First-principles data

HSE06 gives Na2SrSe2 (P-3m1) (+2% (11-20) biaxial strain) a computed band-gap energy of 3.2 eV.

PBEsol gives Ni5Sn2 (P4/mmm) (on the lattice of Pt5Sn2) a computed band-gap energy of 0.0 eV.

GW (G0W0@r²SCAN) gives Y3NbO7 (Cmcm) (+2.4% (001) biaxial strain) a computed band-gap energy of 4.8 eV.

PBEsol+D3(BJ) gives C10H4Bi2S2 (P21/c) (+2% (001) biaxial strain) a computed band-gap energy of 0.0 eV.

HSE06 gives ordered Mg0.5Zn0.5Se (Aem2) a computed band-gap energy of 3.0 eV.

HSE06@PBE predicts that hydrogen bromide (HBr) (I4mm) has a computed band-gap energy of 5.4 eV.

HSE06 gives Ga5As2P3 (I-4m2) a computed band-gap energy of 2.1 eV. Measurements on GaAs0.4P0.6 (alloy, F-43m) find a band gap of 2.1 eV (300 K).

HSE06 predicts that Pt2Mo-type VNi2 (Immm) (+3.6% (001) biaxial strain, out-of-plane dimension fixed) has a computed band-gap energy of 0.0 eV.